Formula, Symmetry, Case, Theory, Remark, Volume per atom [Å^3/atom], measured
Ag2SiS3, "Cmc2_1, no. 36", -, AM05, -, 20.7, -
TiVI6, P-31m, -, r²SCAN+D3(BJ), not the ground state, 36.0, -
ScInAl2O6, P-3m1, at 4 GPa, rMS-RPBEl, -, 10.7, -
palmierite-type Ba3Nb2O8, -, (0001) plane strained biaxially by -1.6%, GGA-PBEsol, -, 16.6, unstrained Ba3Nb2O8 (R-3m): volume 17.29 Å³/atom (diffraction)
GaAl2P2Sb, I-4m2, at 2 GPa, TM, -, 22.2, -
cesium bromide, "R3m, no. 160", -, GGA-PBEsol, -, 46.4, -
rock-salt SrO, Fm-3m, +0.75% uniaxial strain along [001], SCAN, -, 17.3, unstrained SrO (Fm-3m): volume 14.99 Å³/atom (diffraction)
CrB-type yttrium monosilicide, "Cmcm, no. 63", -1.6% strain applied along the [100] axis, OFR2, -, 21.1, -
RbAgSe, "P4/nmm, no. 129", -, PET-MAD-S 1.6 (machine-learned potential), -, 28.3, -
ZnPd2In, "Fm-3m, no. 225", -, LAK, -, 16.9, -
trigonal Se, P3121, +1.5% uniaxial strain along [1-100], MACE-MPA-0+D3(BJ) (machine-learned potential), -, 28.9, unstrained Se (P3221): volume 27.10 Å³/atom (diffraction)
Y2PdGe, "Amm2, no. 38", -, GGA-PBEsol, -, 22.1, -
Nb3MoRu2, "Cmmm, no. 65", (001) plane strained biaxially by -0.75%, SOGGA, -, 15.5, -
Ta3Mn, "Cmmm, no. 65", -, r²SCAN+rVV10, -, 16.1, -
LiTiRhGe, F-43m, -, MS2, -, 13.5, -
Rb2HgGeSe4, "I-42m, no. 121", -, rSCAN, -, 30.1, -